First-principles data

H3SBr (R3m) / HSE06+D3 (remark: without LO-TO splitting) / maximum zone-center phonon frequency (no LO-TO splitting) 2249 cm^-1
alpha-Ti (P6_3/mmc), uniaxial strain ε = -1% along [11-20] / MACE-MPA-0 (machine-learned potential) (remark: without LO-TO splitting) / maximum zone-center phonon frequency (no LO-TO splitting) 116 cm^-1
Ga5As4Sb (R3m), under 6 GPa / BEEF-vdW (remark: without LO-TO splitting) / maximum zone-center phonon frequency (no LO-TO splitting) 281 cm^-1
In2CuAuSe4 (I-4) / BEEF-vdW (remark: without LO-TO splitting) / maximum zone-center phonon frequency (no LO-TO splitting) 193 cm^-1
AlZr2Y (P4/mmm) / DFT (PBEsol) (remark: without LO-TO splitting) / maximum zone-center phonon frequency (no LO-TO splitting) 237 cm^-1
A15 AuTa3 (Pm-3n) / HSE12 (remark: without LO-TO splitting) / maximum zone-center phonon frequency (no LO-TO splitting) 265 cm^-1
Nb2KRbO6 (R3m) / DFT (r2SCAN) (remark: without LO-TO splitting) / maximum zone-center phonon frequency (no LO-TO splitting) 883 cm^-1
Bi4SnAl2Zn (I-42m) / PET-OMAD-S (machine-learned potential) (remark: without LO-TO splitting) / maximum zone-center phonon frequency (no LO-TO splitting) 275 cm^-1
GaCuLaCa (F-43m) / vdW-DF-C09 (remark: without LO-TO splitting) / maximum zone-center phonon frequency (no LO-TO splitting) 184 cm^-1
Hf2Mn3Ga (R-3m), +1% biaxial strain in the (0001) plane, other dimensions held / DFT (r2SCAN) (remark: without LO-TO splitting) / maximum zone-center phonon frequency (no LO-TO splitting) 339 cm^-1
wurtzite GaN (P63mc), +1% biaxial strain in the (10-10) plane / PBE0 (remark: without LO-TO splitting) / maximum zone-center phonon frequency (no LO-TO splitting) 695 cm^-1; vs lab value: unstrained GaN (P63mc): highest zone-centre phonon 692 cm⁻¹ (300 K, inelastic x-ray scattering)
Pt4La4SbP3 (Imm2) / DFT (r2SCAN) (remark: without LO-TO splitting) / maximum zone-center phonon frequency (no LO-TO splitting) 353 cm^-1
Cd2Zn2S3Te (P3m1), on the lattice of Mg2Zn2S3Te / DFT (r2SCAN) (remark: without LO-TO splitting) / maximum zone-center phonon frequency (no LO-TO splitting) 344 cm^-1
GaZr2Sb3 (P-4m2) / PET-MAD-S 1.6 (machine-learned potential) (remark: without LO-TO splitting) / maximum zone-center phonon frequency (no LO-TO splitting) 188 cm^-1
Bi2SeS (R3m) / DFT-LDA (remark: without LO-TO splitting) / maximum zone-center phonon frequency (no LO-TO splitting) 164 cm^-1
PbNi2Pt (I-4m2), with the lattice vectors of PtNi2Ga / MACE-MPA-0 (machine-learned potential) (remark: without LO-TO splitting) / maximum zone-center phonon frequency (no LO-TO splitting) 268 cm^-1
In2CdMg9 (P-3m1) / MACE-MPA-0 (machine-learned potential) (remark: without LO-TO splitting) / maximum zone-center phonon frequency (no LO-TO splitting) 215 cm^-1
Nb3Ta4 (P6/mmm), (0001) plane strained biaxially by -3.6% / hybrid DFT (HSE06) (remark: without LO-TO splitting) / maximum zone-center phonon frequency (no LO-TO splitting) 358 cm^-1
Ga2MgGeN4 (I-42m), uniaxial strain ε = -0.5% along [001] / DFT (r2SCAN) (remark: without LO-TO splitting) / maximum zone-center phonon frequency (no LO-TO splitting) 729 cm^-1
LaAg2GeSi (I4mm), +1.2% biaxial strain in the (001) plane / DFT (PBEsol) (remark: without LO-TO splitting) / maximum zone-center phonon frequency (no LO-TO splitting) 355 cm^-1
Nb5Pd (Cmmm) / DFT (PBEsol) (remark: without LO-TO splitting) / maximum zone-center phonon frequency (no LO-TO splitting) 241 cm^-1
Ca6S5Se (C2/m), at 6 GPa / DFT (r2SCAN) (remark: without LO-TO splitting) / maximum zone-center phonon frequency (no LO-TO splitting) 302 cm^-1
MgBaTe2 (R-3m) / PET-OMAD-S (machine-learned potential) (remark: without LO-TO splitting) / maximum zone-center phonon frequency (no LO-TO splitting) 202 cm^-1
CdHe2SnF6 (Fm-3m) / SevenNet-l3i5 (machine-learned potential) (remark: without LO-TO splitting) / maximum zone-center phonon frequency (no LO-TO splitting) 547 cm^-1
Al2GaP3 (Imm2), under 2 GPa / DFT (r2SCAN) (remark: without LO-TO splitting) / maximum zone-center phonon frequency (no LO-TO splitting) 460 cm^-1
NbLaBa2O6 (C2/m), uniaxial strain ε = +2% along [100] / DFT (PBEsol) (remark: without LO-TO splitting) / maximum zone-center phonon frequency (no LO-TO splitting) 749 cm^-1
Zn3CdS2Se2 (P3m1) / DFT (PBEsol) (remark: without LO-TO splitting) / maximum zone-center phonon frequency (no LO-TO splitting) 331 cm^-1
3R-MoS2 (R3m), at 4 GPa / PET-MAD-S 1.6+D3(BJ) (machine-learned potential) (remark: without LO-TO splitting) / maximum zone-center phonon frequency (no LO-TO splitting) 447 cm^-1; vs lab value: MoS2 (P63/mmc) at ambient pressure: highest zone-centre phonon 470 cm⁻¹ (300 K, infrared reflectivity)
GaBAs2 (R3m) / DFT (r2SCAN) (remark: without LO-TO splitting) / maximum zone-center phonon frequency (no LO-TO splitting) 646 cm^-1
CuSiSO2 (Pmc2_1) / rVV10 (remark: without LO-TO splitting) / maximum zone-center phonon frequency (no LO-TO splitting) 898 cm^-1
Al2CaO4 (P2_1/m), (001) plane strained biaxially by -1.6% / hybrid DFT (HSE06) (remark: without LO-TO splitting) / maximum zone-center phonon frequency (no LO-TO splitting) 800 cm^-1
AlFe4VSi2 (R-3m), biaxially strained by -2.25% in the (10-10) plane, cell otherwise fixed / DFT (PBEsol) (remark: without LO-TO splitting) / maximum zone-center phonon frequency (no LO-TO splitting) 428 cm^-1